Simulation summary

Task: estimate the r2SCANh result for triclinic Ba2BiO3I [P1, no. 1].
Answer: calculated E_g (direct) 4.22 eV and density 5.36 g/cc

Task: estimate the PBE result for monoclinic MnS3 [P21/m, no. 11].
Answer: cell volume per atom 22.2 Å³/atom

Task: estimate the r²SCAN result for orthorhombic LaLuS3 [Cmcm, no. 63].
Answer: density 5.76 g/cc, energy relative to competing phases -10 meV/atom and energy of cohesion 5.87 eV/atom

Task: estimate the r²SCAN result for orthorhombic Hf3Cu4Si4 [Immm, no. 71].
Answer: net spin moment 0.00 μB per atom

Q: What does r2SCAN+rVV10 give for orthorhombic Co2TeSeBr2 [Pmm2, no. 25]?
A: The largest atomic magnetic moment is 0.57 μB, the spontaneous magnetization is 0.00 T, the abs((N_↑ − N_↓)/(N_↑ + N_↓)) at E_F is 0.0 % and the min(E_non-FM) − E_FM is -12 meV per magnetic atom.

Task: estimate the r²SCAN result for tetragonal Ag4PbCu2O8 [I4/mmm, no. 139].
Answer: largest atomic magnetic moment 0.29 μB, spontaneous magnetization 0.00 T, abs((N_↑ − N_↓)/(N_↑ + N_↓)) at E_F 10 % and min(E_non-FM) − E_FM 5.7 meV per magnetic atom

Task: estimate the r²SCAN result for orthorhombic Lu2BeO4 [Cmc21, no. 36].
Answer: net spin moment 0.00 μB per atom

Task: estimate the rev-vdW-DF2 result for monoclinic AuTa2S6 [C2/m, no. 12].
Answer: cell volume per atom 19.8 Å³/atom

Task: estimate the r²SCAN result for trigonal Al2SiCN2 [P3m1, no. 156].
Answer: formation energy per atom -1.16 eV/atom

Task: estimate the r²SCAN result for tetragonal Ca2FeCdSn2 [P4/nmm, no. 129].
Answer: largest atomic magnetic moment 3.02 μB, spontaneous magnetization 0.00 T, abs((N_↑ − N_↓)/(N_↑ + N_↓)) at E_F 0.0 % and min(E_non-FM) − E_FM -219 meV per magnetic atom

In experiments on TcF6 (cubic, Im-3m), the density is 3 g/cm³ (298 K).
Q: What does r2SCAN+rVV10 give for rhombohedral TcF6 (technetium hexafluoride) [R-3m, no. 166]?
A: The density is 2.89 g/cc, the energy relative to competing phases is 42 meV/atom and the energy of cohesion is 3.85 eV/atom.

Task: estimate the r²SCAN result for γ-titanium monohydride [P42/mmc, no. 131].
Answer: formation energy per atom -0.42 eV/atom

Task: estimate the PBE result for tetragonal CePt3B [P4mm, no. 99].
Answer: rigidity modulus 61.5 GPa and elastic modulus (E) 165 GPa

Task: estimate the HSE06 result for yellow-phase cesium tin iodide.
Answer: calculated VBM–CBM gap 2.68 eV

Q: What does r²SCAN give for Ni12Zn2P7 [P-6]?
A: The formation energy per atom is -0.41 eV/atom.

When ZrNCl (R-3m) is measured, the smallest direct gap is 3.4 eV (at an unstated temperature, by optical absorption).
Task: estimate the HSE06 result for alpha-zirconium nitride chloride.
Answer: calculated E_g (direct) 2.91 eV

Q: What does HSE06 give for CsLi3Hg2S4 [I-4m2]?
A: The calculated E_g (direct) is 2.28 eV.

Q: What does r²SCAN give for Ni9Sn [Cmmm] (remark: the magnetic order is undecided)?
A: The largest atomic magnetic moment is 0.86 μB, the spontaneous magnetization is 0.53 T, the abs((N_↑ − N_↓)/(N_↑ + N_↓)) at E_F is 69 % and the min(E_non-FM) − E_FM is 0.0 meV per magnetic atom.

Q: What does r²SCAN give for hexagonal TiNi2Be3 [P6/mmm, no. 191] (spin-unpolarized)?
A: The rigidity modulus is 90 GPa and the elastic modulus (E) is 230 GPa.

Task: estimate the r2SCAN+U result for tetragonal Rb2CoPdF6 [P4/mmm, no. 123].
Answer: density 4.98 g/cc and energy relative to competing phases 8 meV/atom

Task: estimate the r²SCAN result for monoclinic GdGaMoO6 [P21, no. 4].
Answer: formation energy per atom -2.58 eV/atom

Task: estimate the PBE result for tetragonal Pd4Ga [I4/m, no. 87].
Answer: density 10.88 g/cc, energy of cohesion 3.87 eV/atom and electronic DOS g(E_F) 0.48 per eV per atom

Task: estimate the r²SCAN result for cubic Ti3WC [Pm-3m, no. 221].
Answer: formation energy per atom -0.25 eV/atom

Q: What does r²SCAN give for tetragonal Hf3Pd2 [I4/mmm, no. 139] (spin-unpolarized)?
A: The rigidity modulus is 41 GPa and the elastic modulus (E) is 111 GPa.